Simulation summary

formula; symmetry; system; functional; result; experiment
α-PbO; -; uniaxially strained by +2% along [100]; GLLB-SC; theoretical band gap 2.53 eV; unstrained PbO (tetragonal, P4/nmm): band gap = 1.9 eV (indirect)
Hf3SnSe7Te; P3m1; -; r2SCAN+rVV10; "density 7.020 g/cm³; mean distance to the nearest neighbour 2.699 Å; lattice constant a 3.794 Å; lattice constant c 25.32 Å; mean distance from the Sn site to its 6 nearest neighbours 2.801 Å"; -
NaSrCoH6; F-43m, no. 216; -; B3PW91; theoretical band gap 4.58 eV; -
Nb3MoAl2B2; P3m1, no. 156; -; DFT-PBEsol; bulk modulus 169 GPa; -
Cu3AgGa2Al2Te8; C2, no. 5; -; DFT-HSE06; theoretical band gap 1.02 eV; -
ε-InSe; -; -; mBEEF; theoretical smallest direct gap 0.966 eV; band gap = 1.31 eV (4 K, near-band-edge photoluminescence peak)
Ag8In2Sb; C2/m; -; vdW-DF-C09; density of states within about 0.4 eV of the Fermi level 0.282 states/eV per atom; -
CsCuTlBi; R3m, no. 160; -; MGGAC; "density of states within about 0.2 eV of the Fermi level 0.156 states/eV per atom; mean Fermi velocity 3.580 10⁵ m/s"; -